Computed values

With HSE06 hybrid DFT, we obtain for titanium tin oxide (TiSn2O6) [P42/mnm, No. 136] a mean atomic volume of 11.4 A^3/atom.
Calculations on Pb2TiVO6 [I4mm] with r2SCAN meta-GGA yield a mean atomic volume of 13.4 A^3/atom.
Calculations on the Mg-Nb-Zn compound Mg6Nb2Zn [P4/nmm, No. 129] with r2SCAN+rVV10 yield a mean atomic volume of 20.5 A^3/atom.
With r2SCAN+rVV10, we obtain for orthorhombic perovskite thallium calcium chloride a ΔE_f of -2.18 eV/atom.
With HSE06 hybrid DFT, we obtain for ScGa3O3N2 [P63/mmc] a mean atomic volume of 11.2 A^3/atom.
With r2SCAN meta-GGA, we obtain for the (101) surface of thallium rhenium oxide (Tl3ReO6) [P-1, No. 2] an E_surf of 0.10 J/m².
Calculations on zinc telluride with r2SCAN+rVV10 yield a mean atomic volume of 28.1 A^3/atom. In the lab, it shows a volume of 28.22 Å³/atom (diffraction).
Calculations on silver rhodium oxide (AgRhO2) [P63/mmc, No. 194] with r2SCAN meta-GGA yield a mass density of 7.90 g/cm³, an E_compound − E_competing phases of 0 meV/atom and a cohesive energy E_c of 4.20 eV/atom.
With r2SCAN meta-GGA, we obtain for the (210) surface of lithium oxide [Pn-3m, No. 224] (remark: perhaps lowered by a distortion) an E_surf of 0.05 J/m².
Calculations on half-Heusler MgCuSb [F-43m] with r2SCAN meta-GGA yield a mass density of 5.89 g/cm³, an E_compound − E_competing phases of -52 meV/atom, a cohesive energy E_c of 3.05 eV/atom and a Fermi-level density of states of 0.11 per eV per atom.
With r2SCAN+rVV10, we obtain for In4SeS3 [Pm, No. 6] a mass density of 5.37 g/cm³, an E_compound − E_competing phases of 9 meV/atom and a cohesive energy E_c of 3.48 eV/atom.
With HSE06+D3, we obtain for BaGaSiH [R3m, No. 160] a mean atomic volume of 20.6 A^3/atom. As measured, BaGaSiH (P3m1) has a volume of 21.11 Å³/atom (diffraction).
With r2SCAN, with independent particles, we obtain for hafnium iridium hydride (HfIr3H) [Pm-3m, No. 221] an extinction coefficient κ of the film at a wavelength of 365 nm of 3.22 and an optical constant n of the film at a wavelength of 365 nm of 4.33.
With r2SCAN+U, Reuss's bound at 300 K, we obtain for iron antimonate [Cmmm, No. 65] a Reuss-averaged bulk modulus at room temperature from r2SCAN with a Hubbard U correction of 187.1 GPa.
Calculations on Sc2H2S [P63/mmc, No. 194] with r2SCAN meta-GGA yield a mean atomic volume of 12.6 A^3/atom.
Calculations on the (10-1) surface of Gd2Si2O7 [P21/c] with r2SCAN meta-GGA yield an ionisation energy of 7.22 eV.
With r2SCAN meta-GGA, we obtain for the (12-1) surface of Zn2HfTiN4 [Pc] (remark: may be polar) an E_surf of 1.46 J/m².
With DFT (PBEsol), we obtain for the Ca-La-In compound CaLa3In2 [P4/mmm, No. 123] a mean atomic volume of 30.2 A^3/atom.
With AMSET without the carriers' screening of phonons (r2SCAN's bands fitted to HSE06's, with spin-orbit coupling), we obtain for BiThNSe2 [P4/nmm, No. 129] (temperature: 600, bands: hse06, carriers: electrons, doping: 19) an AMSET-predicted Seebeck coefficient α at 600 K for 10¹⁹ cm⁻³ electron doping of -281 uV/K, an n-type PF_max at 600 K calculated with AMSET of 19.1 μW/(cm K²), a maximum n-type power factor along the best axis at 600 K (AMSET) of 28.7 μW/(cm K²), a ratio of the maximum n-type power factor along the best axis to the worst-axis power factor at the same carrier concentration (AMSET, 600 K) of 1000 and a ZT at optimal n-type doping (T = 600 K, assumed κ_L) of 0.77.
With strained cells' levels (r2SCAN, without spin-orbit coupling), we obtain for indium gallium tin telluride (In2Ga2SnTe4) [C2, No. 5] (temperature: 600, bands: hse06, carriers: electrons, doping: 19) an electron DP constant of 4.5 eV.
With r2SCAN+rVV10, we obtain for the (001) surface of strontium palladium oxide (SrPdO3) [Pnma, No. 62] an ionisation energy of 5.71 eV.
Calculations on CsTaW6SbO24(NO2) [P1, No. 1] with r2SCAN+U yield a mean atomic volume of 15.3 A^3/atom.
Calculations on lithium gallium aluminum telluride (LiGa2AlTe3) [P2/c, No. 13] with HSE06 hybrid DFT yield a calculated E_g of 0.73 eV.
Calculations on RuC2O2F2 [Cmce, No. 64] with the Bethe-Salpeter equation for an X-ray absorption spectrum (on r2SCAN's bands) yield a BSE-calculated cross-section σ at the first peak of the oxygen K-edge NEXAFS spectrum of 6.85 Mb.
Calculations on the (100) surface of magnesium zinc aluminum sulfide (MgZnAl4S8) [F-43m, No. 216] with r2SCAN meta-GGA (remark: may be polar) yield an E_surf of 0.83 J/m².
With r2SCAN0, we obtain for Na4Hf3O7(O2) [P212121, No. 19] an electronic part of the relative permittivity (ε_el) of 2.99, a lowest optical phonon frequency at Γ of 36 1/cm and a maximum phonon frequency ω_max at Γ (with NAC) of 1055 1/cm.
With linear response in r2SCAN, we obtain for titanium nitride (Ti4N3) [Cmmm, No. 65] (spin-orbit: if heavy) an electron-phonon coupling strength of 0.45.
With r2SCAN meta-GGA, we obtain for the (11-20) surface of boron arsenide [P63mc, No. 186] an ionisation energy of 5.34 eV.
Calculations on Zr3WS8 [P312] with r2SCAN+rVV10 yield a ΔE_f of -1.57 eV/atom.
With r2SCAN meta-GGA, we obtain for BiAsO3 [P21/c, No. 14] an electronic contribution to the dielectric constant from r2SCAN of 5.03.
Calculations on strontium yttrium telluride (SrY2Te4) [P2/m, No. 10] with strained cells' levels (r2SCAN, without spin-orbit coupling) yield a hole deformation potential of 2.3 eV.
With r2SCAN+rVV10 with the gap of HSE06, with independent particles, we obtain for Ag2Cu4Ta2TeSe7 [Pm] an extinction coefficient κ of the film at a wavelength of 193 nm of 1.31 and an optical constant n of the film at a wavelength of 193 nm of 2.38.